| Crystal | Space group | experiment | Functional | Result |
|---|---|---|---|---|
| Li5AsS4Br2 | Amm2 | - | HSE06 | calculated band gap 3.27 eV |
| orthorhombic CsCaP3O9 | Pnma, no. 62 | - | r2SCAN+rVV10 | net moment 0.00 μB/atom |
| rhombohedral FeMoF6 (iron molybdenum fluoride) | R-3, no. 148 | - | r2SCAN | volume 13.3 Å³/atom |
| TlAgTe | P63/mmc | - | r2SCAN+rVV10 | shear modulus 15.2 GPa; Young's modulus 40 GPa |
| KV2O5 | Cc | - | r2SCAN | net moment 0.00 μB/atom |
| cubic Ba-La-Tl compound BaLaTl2 | Fm-3m, no. 225 | - | r2SCAN+rVV10 | bulk modulus 40 GPa |
| orthorhombic Pb2TiTcO6 (lead titanium technetium oxide) | Pnc2, no. 30 | - | r2SCAN | volume 12.6 Å³/atom |
| rock-salt LuSe | Fm-3m | volume = 21.67 Å³/atom (diffraction) | PBE | volume 22.4 Å³/atom |